Calculated properties

At the MEAM (force field) level, Co3Fe in Pm-3m, cubic shows an energy relative to the Pmm2 structure of 13.62 meV/atom.

According to DFT-PBE, rutile TiO2 in P4_2/mnm, tetragonal (at 2.5 gigapascals) has a volume of 10.6 Å³ per atom. Experiment gives TiO2 (P42/mnm) at ambient pressure a volume of 10.39 Å³/atom (300 K, diffraction).

At the DFT-PBE level, CSi2O6 in C222, orthorhombic (remark: without LO-TO splitting) shows a top optical phonon of 1238 cm⁻¹.

According to WC, Mn2PtPd5 in P4/mmm (+1.6% biaxial strain in the (110) plane) has a computed band gap of 0.00 eV.